First-principles data

With GGA-PBEsol, we obtain for GaAlAsP (Pmm2) (at 4.5 GPa) a lattice constant a of 3.865 Å, a lattice constant b of 3.869 Å, a lattice constant c of 5.464 Å, a density of 4.117 g/cm³, a mean distance to the nearest neighbour of 2.353 Å and a shortest distance from P to its first shell of neighbours of 2.338 Å.
Calculations on Sn2Zn3O5 (R3m) with r²SCAN (remark: doubtful: it includes the strain energy of another functional's geometry) yield a formation energy of -1.30 eV per atom.
Calculations on a sheet of tin monoselenide (+4.5% biaxial strain in its plane) with HSE yield an ionization potential of 5.01 eV.
In experiments on Zr3GeO8 (I-42m), a = 5.005, c = 10.55 Å (neutron diffraction). With GGA-PBE, we obtain for tetragonal Zr₃GeO₈ (I4̄2m, No. 121) a lattice constant a of 5.049 Å, a lattice constant c of 10.58 Å, a density of 5.838 g/cm³ and a mean distance to the nearest neighbour of 1.962 Å.
Calculations on trigonal lanthanum silver oxysulfide (P3m1, No. 156) with HSE yield a theoretical band gap of 1.11 eV.
Calculations on monoclinic Si₄CSn₃ (Pm, No. 6) (at 1 GPa) with LDA (remark: doubtful: the k-mesh, or the interpolation on it, may be too coarse) yield a density of states within about 0.2 eV of the Fermi level of 0.212 states/eV per atom.
Measurements on SrTiO3 (cubic perovskite, Pm-3m) at ambient pressure find a highest zone-centre phonon of 544 cm⁻¹ (single crystal, 300 K, infrared ellipsometry). With rigid-ion Morse (force field), we obtain for cubic STO (Pm3̄m, No. 221) (at 20 GPa) (remark: without LO-TO splitting) a highest zone-center phonon frequency of 800 cm⁻¹.
In experiments on unstrained WN (P-6m2), the volume is 10.23 Å³/atom (diffraction). With GGA-PBE, we obtain for hexagonal tungsten mononitride (P6₃/mmc, No. 194) (-3% biaxial strain in the (0001) plane) a volume of 9.8 Å³ per atom.
With GGA-PBEsol, we obtain for cubic rubidium hexafluorostannate (Fm3̄m, No. 225) a formation energy of -2.74 eV per atom.
With MACE-MPA-0 (machine-learned potential), we obtain for trigonal IrPt (P3̄m1, No. 164) a formation energy of 0.07 eV per atom.
Calculations on tetragonal RuCuAl₄ (P4/nmm, No. 129) (+2% biaxial strain in the (001) plane, other dimensions held) with PW91 yield a density of states within about 0.4 eV of the Fermi level of 0.442 states/eV per atom, an energy relative to the unstrained cell of 9.286 meV/atom and a mean in-plane stress, positive in tension of 4.423 GPa.
Calculations on VAlO3 (R32) (+3% uniaxial strain along [11-20], other dimensions held) with GGA-PBEsol yield a mean distance to the nearest neighbour of 1.930 Å, a shortest distance from V to its first shell of neighbours of 1.967 Å and a longest distance from V to its first shell of neighbours of 2.088 Å.
Calculations on MgAgAs-type TiPtGe (+0.8% biaxial strain in the (001) plane) with GGA-PBE (remark: doubtful) yield a mean electron effective mass of 0.55 electron masses.
With GGA-PBEsol, we obtain for CuCo2BiO4 (C2/m) a lowest optical phonon at the zone centre (negative if imaginary) of 48.08 cm⁻¹.
Calculations on monoclinic TaZrS₄ (P2/m, No. 10) (on the lattice of TaPtS4) with PBE+D3(BJ) yield a mean distance to the nearest neighbour of 2.477 Å and a mean distance from the Zr site to its 6 nearest neighbours of 2.538 Å.
Calculations on rhombohedral MgTiNi₂Bi₂ (R3m, No. 160) with GGA-PBEsol yield a volume of 18.7 Å³ per atom.
Calculations on monoclinic Cd₃ZnSe₄ (Cm, No. 8) (+1% biaxial strain in the (010) plane) with GGA-PBEsol yield a theoretical smallest direct gap of 0.504 eV.
In the lab, InP (F-43m) shows a highest zone-centre phonon of 304 cm⁻¹ (at room temperature, by Raman scattering, on a single crystal). With GGA-PBEsol, we obtain for wurtzite indium(III) phosphide (remark: without LO-TO splitting) a highest zone-center phonon frequency of 327 cm⁻¹.
With GGA-PBE, we obtain for monoclinic In₃V₃N₈ (Pm, No. 6) (+1.2% biaxial strain in the (001) plane) a lattice constant a of 8.240 Å, a lattice constant b of 3.379 Å, a lattice constant c of 8.381 Å, a density of 4.785 g/cm³, a mean distance to the nearest neighbour of 1.885 Å and a shortest distance from N to its first shell of neighbours of 1.711 Å.
With optB88-vdW, we obtain for h-boron nitride (P6₃/mmc, No. 194) (+2% biaxial strain in the (0001) plane, other dimensions held) a mean electron effective mass of 0.51 electron masses.
Calculations on Ni2AlO4 (Fd-3m) with PET-OMat-S (machine-learned potential) yield a volume of 9.8 Å³ per atom.
Experimentally, unstrained BaNiS2 (P4/nmm) has a volume of 21.82 Å³/atom (diffraction). With PET-MAD-S 1.6 (machine-learned potential), we obtain for tetragonal BaNiS₂ (P4/nmm, No. 129) (+2% uniaxial strain along [001]) a volume of 21.9 Å³ per atom.
With WC, we obtain for Ag2PdSn (Pm) a density of states within about 0.2 eV of the Fermi level of 0.370 states/eV per atom.
With PBE+D3(BJ), we obtain for hexagonal V₂WMoS₈ (P6̄m2, No. 187) (-1% biaxial strain in the (0001) plane) a lattice constant a of 3.113 Å, a lattice constant c of 23.75 Å, a density of 5.316 g/cm³, a mean distance to the nearest neighbour of 2.364 Å, a shortest distance from W to its first shell of neighbours of 2.398 Å and a longest distance from W to its first shell of neighbours of 2.398 Å.